First-principles data

Task: estimate the r2SCAN+rVV10 result for Zn₅Cd₂I₁₂ (P2₁/m).
Answer: shear modulus G 8 GPa and modulus of elasticity 21 GPa

Task: estimate the r2SCAN0 result for Ba26LuO26N (Fm-3m).
Answer: theoretical density 6.20 g cm⁻³ and E_hull (compound itself excluded from the hull) 28 meV per atom

Q: What does r²SCAN give for SrBaAsF (P-1)?
A: The shear modulus G is 19 GPa and the modulus of elasticity is 47 GPa.

Task: estimate the r2SCAN+rVV10 result for BeAg₂SiS₄ (Pc).
Answer: calculated energy gap 2.9 eV

Task: estimate the r2SCAN+rVV10 result for W₂SiS₆ (P2).
Answer: K_0 33 GPa

Task: estimate the r²SCAN result for a NiZr₃(001) slab (Cmcm) (ISPIN = 1).
Answer: work function Φ 3.0 eV

Task: estimate the HSE06 with spin-orbit coupling where it matters, at 300 K result for MoHgO₄ (C2/c) (carriers: holes).
Answer: hole density-of-states effective mass (HSE06) 2.61 mₑ

Task: estimate the r²SCAN result for Be2GeSi7O18 (P1).
Answer: formation enthalpy -2.9 eV atom⁻¹

Task: estimate the r2SCAN+rVV10 result for a RuPb₁₄KO₁₆(001) slab (P4mm).
Answer: surface energy γ 0.2 J/m2

Q: What does r²SCAN give for Nb2O5 (Pnma)?
A: The cell volume per atom is 14 Å³ per atom.
In experiments on Nb2O5 (C2/c), the volume is 11.91 Å³/atom (diffraction).

Task: estimate the r²SCAN result for Ca2Ta3N6 (P63/mcm).
Answer: calculated energy gap 0.0 eV

Q: What does r²SCAN give for KZr30Ge8N10Te4 (P2/m)?
A: The theoretical density is 6.54 g cm⁻³, the energy of cohesion is 6.19 eV atom⁻¹ and the N(E_F) is 0.37 per eV per atom.

Task: estimate the r²SCAN result for NiLa₃GeS₇ (P1).
Answer: largest atomic magnetic moment 1.02 μ_B, J_s 0.00 T and E(lowest non-FM order) − E(FM) -5 meV per magnetic atom

Task: estimate the r²SCAN result for Al₆Mg₄OS₁₂ (I-43m).
Answer: shear modulus G 24 GPa and modulus of elasticity 64 GPa

Task: estimate the r²SCAN result for CrGaMn₂S₄ (P2₁/m) (remark: the magnetic order is undecided).
Answer: magnetic moment per atom 0.0 μB per atom

Q: What does HSE give for Al₂Fe₄WTi (P4/mmm)?
A: The calculated energy gap is 0.9 eV.

Task: estimate the r²SCAN result for Au₆HfY (P2₁/m).
Answer: shear modulus G 39 GPa and modulus of elasticity 107 GPa

Task: estimate the r2SCAN+rVV10 result for CsH (Pm-3m).
Answer: theoretical density 4.16 g cm⁻³, E_hull (compound itself excluded from the hull) -78 meV per atom and energy of cohesion 1.86 eV atom⁻¹
Experimentally, CsH (Fm-3m) has a density of 3410 kg/m³ (298 K) and a cohesive energy of 82.7 kcal/mol (298 K).

Task: estimate the r²SCAN result for a Pd₁₃Fe(31-1) slab (C2/m).
Answer: surface energy γ 1.6 J/m2

Q: What does r2SCAN+U give for K2NaCrF6 (Fm-3m) (remark: the magnetic order is undecided)?
A: The largest atomic magnetic moment is 2.40 μ_B, the J_s is 0.25 T and the E(lowest non-FM order) − E(FM) is 0.0 meV per magnetic atom.

Q: What does r2SCAN+rVV10 give for an YRb₃F₆(100) slab (Ia-3)?
A: The surface energy γ is 0.4 J/m2.

Q: What does r²SCAN give for Tl₂Ge₂O₇ (Fd-3m)?
A: The formation enthalpy is -1.4 eV atom⁻¹.

Q: What does r²SCAN give for calcium ferrite-type V₂NaO₄?
A: The cell volume per atom is 10 Å³ per atom.
Measurements on V2NaO4 (C2/c) find a volume of 11.58 Å³/atom (293 K, diffraction).

Q: What does r2SCAN+rVV10 give for Ca₃SbAs (Pnma)?
A: The formation enthalpy is -1.3 eV atom⁻¹.

Q: What does an estimate of Ce³⁺'s light (r2SCAN+U ΔSCF and a learned potential's force constants, scaled to measurement) give for InBaI₃ (Pnma)?
A: The predicted energy of the 5d–4f luminescence of Ce³⁺ is 3.08 eV.

Q: What does r²SCAN give for Fe₁₄La₂B (P4₂/mnm)?
A: The lowest energy change on exchanging the positions of two dissimilar atoms is 2.01 eV.

Q: What does r²SCAN give for a MgCaBa₄H₁₂(10-12) slab (P-3m1)?
A: The surface energy γ is 0.5 J/m2.

Q: What does r²SCAN give for Pd₆Mg₅Si (Cmmm)?
A: The theoretical density is 7.13 g cm⁻³, the E_hull (compound itself excluded from the hull) is 10 meV per atom, the energy of cohesion is 3.85 eV atom⁻¹ and the N(E_F) is 0.37 per eV per atom.

Task: estimate the r²SCAN result for a CaBaH₄(100) slab (P2₁/m).
Answer: ionisation energy 4.9 eV

Q: What does HSE give for Sn₃SrO₄ (P-62c)?
A: The cell volume per atom is 18 Å³ per atom.

Q: What does r²SCAN give for Sc4Ta2C5 (C2/m)?
A: The theoretical density is 6.81 g cm⁻³, the E_hull (compound itself excluded from the hull) is 42 meV per atom, the energy of cohesion is 7.12 eV atom⁻¹ and the N(E_F) is 0.18 per eV per atom.

Q: What does r²SCAN give for a Cu₃LaO₄(110) slab (Pm-3n)?
A: The surface energy γ is 0.9 J/m2.